According to MACE-MPA-0 (machine-learned potential), PbSrHfSnO6 (Pmmm) (at 9 GPa) has a volume of 13 Å³/atom. At the SevenNet-0 (machine-learned potential) level, VTi3Si2Ge2 (Pm) (+2.4% biaxial strain in the (010) plane) shows a volume of 15 Å³/atom. In the lab, LiBiO2 (Ibam) shows a volume of 14.51 Å³/atom (diffraction). At the revPBE+D3(BJ) level, LiBiO2 (R-3m) shows a volume of 13 Å³/atom. As measured, LiGaSiO4 (R3) has a volume of 11.64 Å³/atom (diffraction). According to PBEsol, LiGaSiO4 (C2/m) has a volume of 9 Å³/atom. At the PET-OMat-S+D3(BJ) (machine-learned potential) level, Ga4SeS3 (P3m1) (+2.4% uniaxial strain along [1-100]) shows a volume of 23 Å³/atom. As measured, unstrained NiFe (P4/mmm) has a volume of 11.49 Å³/atom (diffraction). According to PET-OMat-S (machine-learned potential), L10 NiFe (P4/mmm) (+1% biaxial strain in the (110) plane) has a volume of 11 Å³/atom. Experiment gives Hf3N4 (I-43d) a volume of 10.75 Å³/atom (diffraction). According to r2SCAN, Hf3N4 (Fd-3m) has a volume of 13 Å³/atom. According to GFN1-xTB (tight binding), B4N2AsP (P1) (-1% uniaxial strain along [001]) has a volume of 10 Å³/atom. At the PET-OMat-S (machine-learned potential) level, Sr2CrCoO6 (P4/mmm) shows a volume of 12 Å³/atom. At the LAK level, Sc2GaN3 (P-3m1) (+1.2% biaxial strain in the (0001) plane) shows a volume of 11 Å³/atom. At the r2SCAN+D3(BJ) level, selenium disulfide (C2) (at 4 GPa) shows a volume of 21 Å³/atom. At the EAM (force field) level, Ni2Cu3Al (Pm) (+1.2% biaxial strain in the (001) plane) shows a volume of 12 Å³/atom. According to PET-OMat-S (machine-learned potential), Sn2Si2Ge3C (Cm) has a volume of 22 Å³/atom. According to PBE, DyNi4Sn (P6/mmm) has a volume of 15 Å³/atom. At the PBE level, KLaHf2O6 (Fm-3m) (at 6 GPa) shows a volume of 14 Å³/atom. In the lab, GeO2 (P3121) shows a volume of 13.53 Å³/atom (diffraction). According to PBE, α-quartz germanium dioxide (P3121) has a volume of 14 Å³/atom.